{"compound": "rhombohedral BiFeO3", "experimental value": "ordered moment = 3.7 μB (perovskite, for Fe, neutron diffraction)", "method": "LDA", "maximum local spin moment [μB]": 3.808}
{"compound": "rhombohedral Li16Nb2N8O", "space_group": "R-3, no. 148", "system": "neutral V_{N} (site 1 of 2), 27-atom supercell", "method": "PBEsol", "maximum local spin moment [μB]": 0.308}
{"compound": "orthorhombic FeAlF5", "space_group": "Immm, no. 71", "system": "(100)-oriented surface, 7.2 Å thick film", "method": "PBEsol", "maximum local spin moment [μB]": 3.567}
{"compound": "Cd2Mn3O8", "space_group": "P63mc", "method": "WC", "maximum local spin moment [μB]": 2.736}
{"compound": "rhombohedral ZnSiN2", "space_group": "R3m, no. 160", "system": "neutral V_{N} (next to 1 Si), 28-atom supercell", "method": "PBEsol", "maximum local spin moment [μB]": 0.139}
{"compound": "trigonal NaTiWO4", "space_group": "P3m1, no. 156", "system": "two-dimensional crystal, 2 layers thick", "method": "HSE06", "maximum local spin moment [μB]": 0.405}
{"compound": "orthorhombic ordered Sn0.5Si0.5O2", "space_group": "Cmmm, no. 65", "system": "neutral V_{Sn}, biaxial ε∥ = +1.5% on (001) ≡ {001}_tet, 24 atoms/cell", "method": "LDA", "maximum local spin moment [μB]": 0.000}
{"compound": "NiBr2", "space_group": "R-3m", "experimental value": "ordered moment = 2 μB (for Ni)", "method": "vdW-DF", "maximum local spin moment [μB]": 1.380}
{"compound": "orthorhombic Na2CuO2", "space_group": "Immm, no. 71", "system": "(010)-oriented surface, 6.8 Å thick film", "method": "PBE", "maximum local spin moment [μB]": 0.479}
{"compound": "tetragonal EuPd2Si2", "space_group": "I4/mmm, no. 139", "system": "(100)-oriented surface, 4.2 Å thick film", "method": "PBEsol", "maximum local spin moment [μB]": 6.573}
{"compound": "anduoite (RuAs2)", "system": "Mn_{Ru}, on 1 of 8 sublattice sites", "method": "PBE", "maximum local spin moment [μB]": 1.349}
{"compound": "MgV2O6", "space_group": "C2/m", "system": "neutral O vacancy (3-fold site), 27-atom cell", "method": "PBE", "remark": "doubtful", "maximum local spin moment [μB]": 1.274}
{"compound": "Sc2TiSiO7", "space_group": "Cm", "system": "neutral Sc vacancy, 33-atom cell", "method": "PBEsol", "maximum local spin moment [μB]": 0.412}
{"compound": "monoclinic Ti2HfVO8", "space_group": "Pm, no. 6", "method": "PBE+U", "maximum local spin moment [μB]": 1.002}
{"compound": "VSn2S6", "space_group": "C2/m", "system": "sheet, 2 layers", "method": "LDA", "maximum local spin moment [μB]": 0.824}
{"compound": "MnSb2F12", "space_group": "P-1", "system": "sheet, 2 layers", "method": "r2SCAN+rVV10", "maximum local spin moment [μB]": 4.246}
{"compound": "full-Heusler Co2FeSi", "experimental value": "ordered moment = 2.6 μB (L2_1 full Heusler, for Fe, 300 K, XMCD at L2)", "method": "PBE", "maximum local spin moment [μB]": 2.781}
{"compound": "cubic LiMgFe4O8", "space_group": "F-43m, no. 216", "method": "HSE06", "remark": "not the ground state; doubtful: the run may have ended in a false, metastable or unconverged electronic or spin state", "maximum local spin moment [μB]": 1.233}
{"compound": "L11 NiCu", "system": "(11-20)-oriented surface, 4.9 Å thick film", "method": "PBEsol", "remark": "doubtful", "maximum local spin moment [μB]": 0.491}
{"compound": "rhombohedral Li4NI", "space_group": "R-3m, no. 166", "system": "neutral V_{Li} (6-fold site), 24-atom supercell", "method": "LDA", "maximum local spin moment [μB]": 0.384}
{"compound": "wolframite NiWO4", "system": "(001)-oriented surface, 9.9 Å thick film", "method": "PBE", "maximum local spin moment [μB]": 1.556}
{"compound": "triclinic Ti2NbVO8", "space_group": "P1, no. 1", "method": "LDA", "remark": "doubtful: the moment doesn't fit the electron count, so bands are partly filled on this k-mesh", "maximum local spin moment [μB]": 1.014}
{"compound": "AuH4CoO4", "space_group": "P-1", "method": "HSE06", "maximum local spin moment [μB]": 2.056}
{"compound": "rhombohedral VCrCl6", "space_group": "R3, no. 146", "system": "two-dimensional crystal, 1-layer-thick film", "method": "PBE", "maximum local spin moment [μB]": 2.731}
{"compound": "rhombohedral CrSiTe3", "space_group": "R-3, no. 148", "system": "two-dimensional crystal, 1-layer-thick film", "method": "LDA", "maximum local spin moment [μB]": 2.828}
{"compound": "monoclinic Ni3Cl5Br", "space_group": "Cm, no. 8", "method": "TASK", "maximum local spin moment [μB]": 1.642}
{"compound": "rhombohedral ordered Ge1.5Si1.5N4", "space_group": "R3, no. 146", "system": "neutral V_{Si}, 28-atom supercell", "method": "PBEsol", "remark": "doubtful", "maximum local spin moment [μB]": 0.261}
{"compound": "rhombohedral GeCr2SiTe6", "space_group": "R3, no. 146", "system": "two-dimensional crystal, 1-layer-thick film", "method": "r2SCAN", "maximum local spin moment [μB]": 3.001}
{"compound": "alpha-Ti3O5", "system": "(001)-oriented surface, 5.0 Å thick film", "method": "PBEsol", "maximum local spin moment [μB]": 0.000}
{"compound": "trigonal H2NiO2", "space_group": "P-3m1, no. 164", "experimental value": "ordered moment = 2 μB (beta, brucite type, powder, for Ni, neutron diffraction)", "method": "HSE06", "maximum local spin moment [μB]": 1.728}
{"compound": "orthorhombic CdMnZnTe3", "space_group": "Imm2, no. 44", "system": "(010)-oriented surface, 6.6 Å thick film", "method": "LDA", "maximum local spin moment [μB]": 4.592}
{"compound": "triclinic LuAgV4O12", "space_group": "P-1, no. 2", "system": "neutral v_{O} (site 6 of 6), 36-atom supercell", "method": "PBEsol", "remark": "doubtful", "maximum local spin moment [μB]": 0.977}